Calculated properties

Compound  Symmetry  System  observed  Method  Remark  Computed energy gap [eV]
CdCl2-type nickel chloride  -  isolated sheet, 1-layer  bulk NiCl2 (R-3m): band gap 4.7 eV (single crystal, 100 K, photoconductivity)  r²SCAN0  -  5.93
orthorhombic GeSi5 (0 1 0) surface  Imm2, No. 44  d_slab = 5.8 Å, hydrogen termination  -  PBE0@PBE  -  2.78
β-GaS  P63/mmc  -  band gap 2.55 eV (derivative of transmittance and reflectance spectra)  PBE+D3(BJ)  -  1.56
rocksalt aluminum nitride  -  -  AlN (wurtzite, P63mc): band gap 5.9 eV (300 K)  PBEsol  -  4.37
NaAlSSe  R3m  (11-20) surface, 9.0 Å film  -  PBE  -  1.95
monoclinic MoSeTe  Cm, No. 8  -  -  HSE06@PBE  -  1.04
orthorhombic Ge5Si  Imm2, No. 44  -  -  PBE0@PBE  -  1.48
rhombohedral Si4C (11-20) surface  R3m, No. 160  7.0-Å-thick slab  Si0.8C0.2 (alloy, amorphous): band gap 2.0 eV (film, plasma-deposited from SiH4 and C2H4)  r²SCAN  -  0.00
cinnabar CdTe  P3121  -  CdTe (F-43m): band gap 1.45 eV (bulk)  HSE06@PBE  -  0.84
rhombohedral Al2AsBi (11-20) surface  R3m, No. 160  8.6-Å-thick slab  -  HSE06  -  1.27
tetragonal InCd (1 1 0) surface  P4/nmm, No. 129  6.7-Å-thick slab  -  PW91  -  0.00
ReSTe  F-43m  -  -  PBE+rVV10L  doubtful: the gap is so narrow that the bands may be crossed or inverted  0.04